DFT results

- Cu2GaInO4 (space group P-3m1, #164), 1:1 superlattice: GW (G0W0 from PBEsol) calculated band gap 1.41 eV
- PRu2Si (space group Pmc2_1, #26): GGA-PBE calculated band gap 0.00 eV
- hafnium silicate (space group P2_1/c, #14): PW91 calculated band gap 3.06 eV; vs experiment: HfSiO4 (amorphous): band gap = 6.0 eV
- vacancy-ordered double perovskite cesium hexachlorostannate (space group Fm-3m, #225): GGA-PBEsol calculated band gap 2.58 eV; vs experiment: band gap = 3.9 eV (vacancy-ordered double perovskite)
- In2PAs (space group Pmn21): r²SCAN calculated band gap 0.29 eV
- molybdenum ditelluride, 2D sheet: DFT-LDA calculated band gap 1.10 eV
- wurtzite mercury telluride: PBE0 (remark: doubtful: the k-mesh, or the interpolation on it, may be too coarse) calculated band gap 0.62 eV; vs experiment: HgTe (zincblende, F-43m): band gap = 0.0 eV (298 K, zero-gap, direct)
- CuNiTi2 (space group P4/nmm, #129): BLYP calculated band gap 0.00 eV
- NiRuSi2 (space group Pmn2_1, #31): WC calculated band gap 0.00 eV
- orthorhombic platinum monogermanide: revPBE calculated band gap 0.00 eV; vs experiment: band gap = 0 eV (a metal, no gap)
- AsBaIPb (space group Pmm2, #25): r²SCAN calculated band gap 0.30 eV
- KLaO6RuTi (space group P4mm, #99), 1:1 superlattice: MS2 calculated band gap 0.00 eV